DFT results

r2SCAN+rVV10 predicts that monoclinic C2H2N6O4 (P2_1/c, #14) has an atomic volume of 10.6 Å³/atom. When it is measured, the volume is 11.47 Å³/atom (293 K, diffraction).
r2SCAN meta-GGA gives Nb3W4Mo (P4/mmm) (-2% uniaxial strain along [110]) an atomic volume of 16.5 Å³/atom.
r2SCAN meta-GGA gives tetragonal BiSnAu (I4mm, #107) (remark: doubtful: it includes the strain energy of another functional's geometry) a formation enthalpy of 0.11 eV per atom.
DFT (PBEsol) gives double perovskite Ba2CdWO6 (Fm-3m) a Hill-averaged Poisson ratio of 0.313, an isotropic aggregate VP of 5.243 km s⁻¹, an aggregate shear-wave velocity VS of 2.734 km s⁻¹ and an elastic Debye temperature θD of 373.7 K.
PET-OMat-S (machine-learned potential) predicts that hexagonal Al11InO17 (P6_3/mmc, #194) (under biaxial strain of -1% in the (10-10) plane) has an energy relative to the unstrained structure of 2.078 meV/atom and a mean in-plane stress σ∥ (positive = tensile) of -3.076 GPa.
r2SCAN meta-GGA gives hexagonal Au5Mg (P-62m, #189) a density of electronic states g(E) within roughly 0.2 eV on either side of the Fermi level of 0.260 states/eV per atom.
DFT-LDA gives cubic Cs2SnF6 (cesium hexafluorostannate) (Fm-3m, #225) an atomic volume of 18.8 Å³/atom.
DFT (PBEsol) gives hexagonal IrRbS2 (P6_3/mmc, #194) a computed band-gap energy of 1.08 eV.
HSE06 hybrid DFT gives trigonal Mo2NbSi3C6 (P3m1, #156) a computed band-gap energy of 0.00 eV.
HSE06+D3 gives rhombohedral LaBr3 (lanthanum(III) bromide) (R-3, #148) an atomic volume of 41.8 Å³/atom. Experiment gives LaBr3 (P63/m) a volume of 30.98 Å³/atom (diffraction).
DFT (PBEsol) gives monoclinic IrTiHf2O8 (C2/m, #12) (under biaxial strain of -3% in the (001) plane) a density of electronic states g(E) within roughly 0.4 eV on either side of the Fermi level of 0.401 states/eV per atom, a degree of spin polarisation around EF of -29.29 %, a max. atomic spin moment ms of 0.563 μ_B, an energy relative to the unstrained structure of 17.93 meV/atom and a mean in-plane stress σ∥ (positive = tensile) of -7.931 GPa.
rMS-RPBEl gives Au2In2Sn (P-3m1) a computed band-gap energy of 0.00 eV.